BaCo₂Zr (space group #123) by PBEsol+SOC -> electronic density of states near the Fermi level (within about 0.2 eV) 1.304 states/eV per atom, maximum site-projected spin moment 0.752 μB, largest orbital moment magnitude on any atom 0.066 μB
MgMnO3 (space group R-3) by PBEsol (remark: not the ground state) -> frequency of the lowest Γ-point optical mode (negative values denote imaginary frequencies) 246.7 cm⁻¹
Ba2NiCu (space group Amm2), on the lattice of Ba2PtCu by HSE06 -> electronic density of states near the Fermi level (within about 0.2 eV) 0.603 states/eV per atom, Fermi-surface average of vF 4.334 10⁵ m/s
AlLaS₆Sb₂ (space group #160) by HSE06+D3(BJ) -> calculated minimum direct band gap 1.316 eV, hole effective mass mh* harmonically averaged over directions 0.958 m_e
MgS₃Zn₂ (space group #160) by MACE-MPA-0 (machine-learned potential) -> cell volume per atom 21.2 Å^3/atom
Al₃BP₃Sb (space group #156) by MACE-MPA-0 (machine-learned potential) (remark: without LO-TO splitting) -> ω_max(Γ) 458 cm⁻¹
Cd2Zn3Se4Te (space group R3m) by HSE06 -> calculated minimum direct band gap 0.751 eV
In2O3 (space group C2/m), +1.5% uniaxial strain along [100] by optB86b-vdW -> calculated minimum direct band gap 0.805 eV; vs measured: unstrained In2O3 (cubic, Ia-3): band gap 2.8 eV (direct)
LuCuO2 (space group R-3m) by r2SCAN (remark: without LO-TO splitting) -> ω_max(Γ) 691 cm⁻¹
AgCIrY₂ (space group #123) by PBEsol -> electronic density of states near the Fermi level (within about 0.4 eV) 0.366 states/eV per atom, highest Γ-point phonon frequency of the simulation cell 986.8 cm⁻¹
VRu2Zn (space group Fm-3m), at 10 GPa by PBEsol -> calculated energy band gap 0.00 eV
Sc4TiVNi6 (space group C2/m) by PET-OMAD-S (machine-learned potential) -> cell volume per atom 14.4 Å^3/atom
Ga₃IrLa (space group #107) by AM05 -> formation energy per atom -0.67 eV/atom
Rb4SSe (space group R-3m) by EV93 -> conduction-band effective mass 0.37 m_e
La2Sn2S3OCl2 (space group Pm) by r2SCAN -> hole effective mass mh* harmonically averaged over directions 1.466 m_e, Hill-averaged shear modulus GH 8.10 GPa, Hill-averaged Young's modulus 20.47 GPa, νH 0.264, vL (polycrystal) 2.538 km/s
AlAg2 (space group I4/mmm) by HISS -> frequency of the lowest Γ-point optical mode (negative values denote imaginary frequencies) 123.7 cm⁻¹
Pb₅Se₈Sn₃ (space group #166) by PBEsol -> frequency of the lowest Γ-point optical mode (negative values denote imaginary frequencies) 35.31 cm⁻¹
rock-salt GaN (space group Fm-3m), -1% uniaxial strain along [001] by LDA -> cell volume per atom 9.1 Å^3/atom; vs measured: unstrained GaN (P63mc): volume 11.52 Å³/atom (diffraction)
Cs₂Se₄TlV (space group #121) by evGW0@PBEsol -> calculated minimum direct band gap 3.616 eV
OSc₂Zr (space group #194) by PBEsol -> C33 208.8 GPa, C44 42.28 GPa, νH 0.267, vL (polycrystal) 6.179 km/s, polycrystalline shear wave velocity 3.486 km/s, elastic-constant Debye temperature TD 450.8 K
C₂HfMo (space group #160) by HSE06 -> electronic density of states near the Fermi level (within about 0.2 eV) 0.051 states/eV per atom
Cl₃Cs₂Tl (space group #71), +0.75% biaxial strain in the (001) plane by PBEsol -> calculated minimum direct band gap 4.025 eV
bromosilane (SiH₃Br) (space group #36), at 1 GPa by MACE-MPA-0+D3(BJ) (machine-learned potential) -> cell volume per atom 15.7 Å^3/atom
ZrIr2In (space group Fm-3m) by LDA -> formation energy per atom -0.56 eV/atom
As₂GaIn₃N₂ (space group #8), +0.5% biaxial strain in the (010) plane by revM11 -> calculated minimum direct band gap 4.131 eV
zirconium diantimonide (ZrSb₂) (space group #140) by HSEsol -> cell volume per atom 23.3 Å^3/atom; vs measured: ZrSb2 (Pnnm): volume 24.13 Å³/atom (diffraction)
F₆Mg₂Sr (space group #162) by HSE06 -> calculated minimum direct band gap 9.466 eV
CdI2-type hafnium diselenide, +3.6% shear strain between [1-100] and [11-20] by r2SCANh -> calculated energy band gap 1.12 eV; vs measured: unstrained HfSe2 (P-3m1): band gap 1.1 eV
Ge₂Si₃Sn₃ (space group #156), at 1 GPa by OFR2 -> electronic density of states near the Fermi level (within about 0.2 eV) 0.162 states/eV per atom
Mg₂NiPd (space group #225) by r2SCAN -> formation energy per atom -0.38 eV/atom
strontium gallate (SrGa₂O₄) (space group #5) by r2SCAN -> frequency of the lowest Γ-point optical mode (negative values denote imaginary frequencies) 59.72 cm⁻¹, one-third of the trace of the high-frequency dielectric tensor 3.171, directionally averaged long-wavelength refractive index 1.781
HfZrO4 (space group Pc) by HSE06 -> calculated energy band gap 5.58 eV